Within hybrid DFT (HSE06), BaPd2Sn2 [C2/m] is found to have a calculated band gap of 0.00 eV. Ta2Pb [I4/mmm, tetragonal] was studied in DFT (LDA) (remark: without LO-TO splitting), where its top optical phonon equals 166 cm⁻¹. Within DFT (r2SCAN), YZrSb2 [R-3m, rhombohedral] is found to have a density of 6.479 g/cm³, a mean distance to the nearest neighbour of 2.978 Å, a lattice constant a of 4.231 Å, a lattice constant c of 21.01 Å and a mean distance from the Sb site to its 6 nearest neighbours of 3.006 Å. Within DFT (r2SCAN), IrLiIn2 [Fm-3m, cubic] is found to have an energy of formation of -0.40 eV per atom. SrFeF6 [R-3] was studied in AM05, where its net moment equals 0.25 μB per atom. KHg2InSe4 [I222, orthorhombic] (applied [100]–[010] shear of +1.5%) was studied in DFT (r2SCAN), where its static permittivity equals 9.3. nickel diarsenate [C2/m, monoclinic] (under an applied pressure of 15 GPa) was studied in DFT (r2SCAN) (remark: without LO-TO splitting), where its top optical phonon equals 1114 cm⁻¹. Within MS0, RuPtO4 [Cmmm, orthorhombic] is found to have a net moment of 0.16 μB per atom. Nb2W2VC5 [P3m1] was studied in OFR2, where its energy of formation equals -0.24 eV per atom. delafossite AgAlO2 [R-3m] (-1.5% biaxial strain in the (10-10) plane) was studied in PET-MAD-S 1.6 (machine-learned potential), where its volume equals 10.8 Å³ per atom. In experiments on unstrained AgAlO2 (P63/mmc), the volume is 11.09 Å³/atom (diffraction). TaNiAl [Imma] was studied in hybrid DFT (HSE06) (remark: without LO-TO splitting), where its top optical phonon equals 525 cm⁻¹. Within DFT (r2SCAN), Hf2N2S [P63/mmc, hexagonal] is found to have a hole mass (harmonic mean over directions) of 0.446 m_e. ScPtNiZn [I-4m2, tetragonal] was studied in MACE-MPA-0 (machine-learned potential), where its volume equals 15.1 Å³ per atom. GeSi7 [I-42m, tetragonal] (+3% biaxial strain parallel to (001)) was studied in DFT (LDA), where its energy relative to the unstrained cell equals 17.85 meV/atom and its mean in-plane stress, positive in tension equals 4.560 GPa. Within optB86b-vdW, Nb2Si [I4/mcm, tetragonal] (remark: doubtful: it includes the strain energy of another functional's geometry) is found to have an energy of formation of -0.57 eV per atom. CsCa4P2As [P4/mmm, tetragonal] was studied in PET-MAD-S 1.6 (machine-learned potential), where its energy of formation equals -1.09 eV per atom. Ag6AsPS8 [Pm, monoclinic] (uniaxial [100] strain of -2.4%) was studied in hybrid DFT (HSE06), where its calculated band gap equals 1.85 eV. Ge5SiN8 [F-43m, cubic] (+0.75% biaxial strain parallel to (111)) was studied in PET-OMat-S (machine-learned potential), where its volume equals 10.0 Å³ per atom. Within hybrid DFT (HSE06), Ga3P2As [Imm2, orthorhombic] is found to have a calculated band gap of 2.15 eV. half-Heusler LuNiSb was studied in DFT (PBEsol), where its volume equals 19.6 Å³ per atom. In the lab, LuNiSb (F-43m) shows a volume of 20.04 Å³/atom (diffraction). Within r²SCAN+rVV10, CdGePSb [I212121] (remark: doubtful: the gap is so narrow that the bands may be inverted) is found to have a mean electron mass of 0.03 electron masses. Within PET-OMAD-S (machine-learned potential), SnSiGe2 [P-4m2] is found to have a volume of 24.6 Å³ per atom. Within DFT (r2SCAN), CuAl5 [P2/m, monoclinic] (in the unit cell of AgAl5) is found to have a mean distance to the nearest neighbour of 2.783 Å and a mean distance from the Cu site to its 12 nearest neighbours of 2.814 Å. Within DFT (PBEsol), NiCuTe [F-43m, cubic] (-1% biaxial strain parallel to (001)) is found to have a density of states within about 0.2 eV of the Fermi level of 0.500 states/eV per atom, a mean Fermi velocity of 6.081 10⁵ m/s, an energy relative to the unstrained cell of 1.122 meV/atom and a mean in-plane stress, positive in tension of -0.963 GPa. SrCdO2 [P3121, trigonal] was studied in vdW-DF3-opt2 (remark: doubtful), where its hole mass (harmonic mean over directions) equals 3.584 m_e. BaPtPb3 [I4mm] was studied in MACE-MPA-0 (machine-learned potential), where its elastic constant C44 equals 9.54 GPa, its Poisson's ratio (Hill average) equals 0.364, its longitudinal speed of sound in a polycrystal equals 2.328 km/s, its transverse speed of sound in a polycrystal equals 1.076 km/s and its elastic Debye temperature equals 114.8 K. Within HSE03+SOC, Ta4CoSi [I422] (-0.8% uniaxial strain along [110]) is found to have a density of states within about 0.2 eV of the Fermi level of 0.721 states/eV per atom, an energy relative to the unstrained cell of 1.040 meV/atom and a uniaxial stress, positive in tension of -2.627 GPa. Within PET-OMAD-S (machine-learned potential), BaSbAuTe3 [P21/m, monoclinic] (remark: without LO-TO splitting) is found to have a top optical phonon of 147 cm⁻¹. Within DFT (r2SCAN), Ba2ZnH6 [P-3m1, trigonal] (+2.4% biaxial strain parallel to (0001)) is found to have a volume of 13.9 Å³ per atom. Within PET-MAD-S 1.6 (machine-learned potential), CsRb2InBr4 [P2/m, monoclinic] is found to have an energy of formation of -1.76 eV per atom. In2CoNiSb2 [R3m, rhombohedral] (-0.5% biaxial strain parallel to (10-10)) was studied in DFT (r2SCAN) (remark: without LO-TO splitting), where its top optical phonon equals 201 cm⁻¹. Cu2AlTlSe4 [I-4, tetragonal] was studied in DFT (PBEsol) (remark: without LO-TO splitting), where its top optical phonon equals 332 cm⁻¹.